We ran LDA on an atomically thin sheet of FeCr₂InO₄Cl₄ (remark: not the ground state; doubtful) and found that its workfunction is 6.27 eV. We ran GGA-PBE on a (112̄0)-oriented film of BiSb (around 9 angstroms thick, outermost antimony swapped out for lead) and found that its workfunction is 3.80 eV. When a (100) slab of GaZr₂ (#140) (13.2 Å thick layer) is calculated with r²SCAN, the workfunction is 3.07 eV. When a (010) slab of CrTiH (#38) (8.0 Å thick layer) is calculated with GGA-PBEsol (remark: doubtful), the workfunction is 3.80 eV. We ran LDA on a (112̄0) slab of NiAs-type CrTe (#194) (4.0 Å thick layer) and found that its workfunction is 4.36 eV. We ran PBE+D3(BJ) on a sheet of 6R-TaS2 (R3m) (2 layers) (remark: doubtful) and found that its workfunction is 5.87 eV. As measured, TaS2 (P63/mmc) has a work function of 5.6 eV. We ran GGA-PBE on a (101̄0) slab of PdMnGe (#189) (16.0 Å thick layer) and found that its workfunction is 4.42 eV. We ran GGA-PBE on a (112̄0) slab of ZrHfCN (#156) (8.0 Å thick layer) and found that its workfunction is 3.51 eV. When a (112̄0) slab of RuRe (#166) (9.5 Å thick layer) is calculated with GGA-PBEsol, the workfunction is 4.45 eV. We ran GGA-PBE on a (100) slab of NbSiAs (#129) (5.3 Å thick layer) and found that its workfunction is 4.51 eV. We ran LDA on an atomically thin sheet of 1T-TiSe₂ (1 monolayer) and found that its workfunction is 5.58 eV. We ran GGA-PBEsol on a (010) slab of NbTaAs₄ (#8) (10.1 Å thick layer) and found that its workfunction is 4.57 eV. We ran LDA on a (110) slab of HfTiCN (#123) (4.5 Å thick layer) and found that its workfunction is 3.03 eV. We ran LDA on an atomically thin sheet of monoclinic MoTe₂ (2L) and found that its workfunction is 4.80 eV. In experiments on MoTe2 (1T' (monoclinic), P21/m), the work function is 4.5 eV (film, UPS). We ran LDA on an atomically thin sheet of HfTe₂ (#164) (1 monolayer) and found that its workfunction is 4.91 eV. When the (100) surface of W3GeSi5 (Fmm2) (9.1 Å film) is calculated with GGA-PBEsol, the workfunction is 4.45 eV. We ran r²SCAN on the (110) surface of L10 NiCu (P4/mmm) (3.4 Å film) and found that its workfunction is 4.94 eV. We ran r²SCAN on the (101) surface of C16 Zr2Ni (I4/mcm) (4.1 Å film) and found that its workfunction is 3.57 eV. When a (001) slab of rock salt InN (#225) (18.6 Å thick layer) is calculated with GGA-PBEsol, the workfunction is 4.32 eV. We ran WC on a (001) slab of Fe₂Si (#139) (8.8 Å thick layer) and found that its workfunction is 4.64 eV. When an atomically thin sheet of ZrTe₂ (#164) (1 monolayer) is calculated with LDA, the workfunction is 5.11 eV. We ran GGA-PBE on the (111) surface of Ag (Fm-3m) (7.2 Å film) and found that its workfunction is 4.50 eV. Experimentally, it has a work function of 4.5 eV (single crystal, (111) face, 298 K, UPS secondary electron cutoff). When a (010) slab of AuLa (#63) (11.4 Å thick layer) is calculated with GGA-PBEsol, the workfunction is 2.77 eV. We ran r²SCAN on substitutional Al on the Ge site (site 3 of 3) in a sheet of GeAs (8.33% Al-doped) and found that its workfunction is 5.59 eV. We ran GGA-PBE on a (010) slab of TiSi (#65) (4.2 Å thick layer) and found that its workfunction is 3.60 eV. When an atomically thin sheet of MoWTe₄ is calculated with GGA-PBEsol, the workfunction is 4.51 eV. We ran GGA-PBEsol on the (101) surface of ZnIn2 (I4/mcm) (8.4 Å film) and found that its workfunction is 4.05 eV. We ran GGA-PBEsol on the (010) surface of CoNiSi2 (Pmn21) (10.3 Å film) and found that its workfunction is 4.99 eV. When a (110) slab of Ag₂Sc (#139) (12.6 Å thick layer) is calculated with r²SCAN, the workfunction is 4.10 eV. When a (101̄1)-oriented film of Zr (film thickness ~10 Å) is calculated with RPBE+SOC, the workfunction is 3.70 eV. When a (001) slab of B20 CoSi (6.6 Å thick layer) is calculated with LAK, the workfunction is 4.49 eV. Measurements on CoSi (P213) find a work function of 4.87 eV (polycrystal). We ran r²SCAN on a (100) film of NbWO4 (about 11 Å thick ({110} on the underlying tetragonal axes)) and found that its workfunction is 4.54 eV.